DFT results

Al₃In₅As₄Sb₄ (#160)
functional: PET-OMAD-S (machine-learned potential)
ΔH_f: -0.2 eV atom⁻¹

RhTa (#51)
functional: TPSS
remark: doubtful: it includes the strain energy of another functional's geometry
ΔH_f: -0.4 eV atom⁻¹

SnMgKRbTe₄ (#89)
functional: revTPSS
remark: doubtful: it includes the strain energy of another functional's geometry
configurational energy (I222 ordering taken as zero): 10.21 meV/atom

AgCu2S2O10 (C2/m)
functional: PET-OMAD-S (machine-learned potential)
remark: doubtful: a label or description may not fit the structure that was computed
volume: 12 Å³ per atom

TiSrP₂O₈ (#15)
functional: DFT (PBEsol)
volume: 13 Å³ per atom
measured: volume = 12.90 Å³/atom (293 K, diffraction)

Ta4WSe10 (R3m)
functional: BEEF-vdW
average DOS within approximately ±0.4 eV of the Fermi level: 0.540 states/eV per atom

Zn2PtO4 (Cmmm)
functional: sX-LDA
calculated energy band gap: 3.4 eV

OsBe₄Ge (#216), on the lattice of Be4FeGe
functional: optPBE-vdW
ν_H: 0.337
speed of sound (longitudinal, polycrystalline): 6.296 km/s
speed of sound (shear waves, polycrystal): 3.125 km/s
elastic-constant Debye temperature T_D: 501.0 K

WAl₃Sc₃O₁₂ (#146)
functional: G0W0+BSE
binding energy of the lowest Q = 0 exciton: 1.239 eV
n_BSE(589 nm): 2.158

Y2MnNi4As3 (P-4m2)
functional: MACE-MPA-0 (machine-learned potential)
remark: without LO-TO splitting
ω_max(Γ): 277 cm-1

ZnCd₂PbSe₄ (#8)
functional: MACE-MPA-0 (machine-learned potential)
minimum optical phonon frequency ω_min at the Γ point (imaginary modes negative): 20.00 cm-1

Mo2NiCo (P4/mmm), on the lattice of Mo2RhCo
functional: DFT (r2SCAN)
average nearest-neighbor distance ⟨d_NN⟩: 2.674 angstrom
mean bond length between the Ni site and its 12 nearest neighbours: 2.683 angstrom

TiSe₂ (#136)
functional: MS2
remark: doubtful: it includes the strain energy of another functional's geometry
ΔH_f: -1.0 eV atom⁻¹

Au₃W (#59), +1.5% uniaxial strain along [010]
functional: DFT (r2SCAN)
lattice parameter along the a axis: 4.643 angstrom
cell parameter along the b axis: 6.096 angstrom
lattice constant c: 4.795 angstrom
mass density: 18.96 g/cm3
average nearest-neighbor distance ⟨d_NN⟩: 2.764 angstrom
shortest W nearest-neighbour distance: 2.780 angstrom

CuAl2-type Sn₂Fe, -1.6% biaxial strain in the (001) plane
functional: DFT (PBEsol)
average DOS within approximately ±0.2 eV of the Fermi level: 0.543 states/eV per atom
spin polarization around the Fermi energy: -34.56 %
maximum local spin moment: 1.488 μB
magnetocrystalline anisotropy energy (MAE, easy axis positive): -0.247 meV/atom
K_u: -2.232 MJ/m³
orbital contribution to the magnetic moment of the most magnetic element: 0.037 μB
measured: unstrained Sn2Fe (tetragonal, I4/mcm): ordered moment = 1.6 μB (for Fe, neutron diffraction)

Rb₂SeI₆ (#225)
functional: HSEsol
B_0: 13 GPa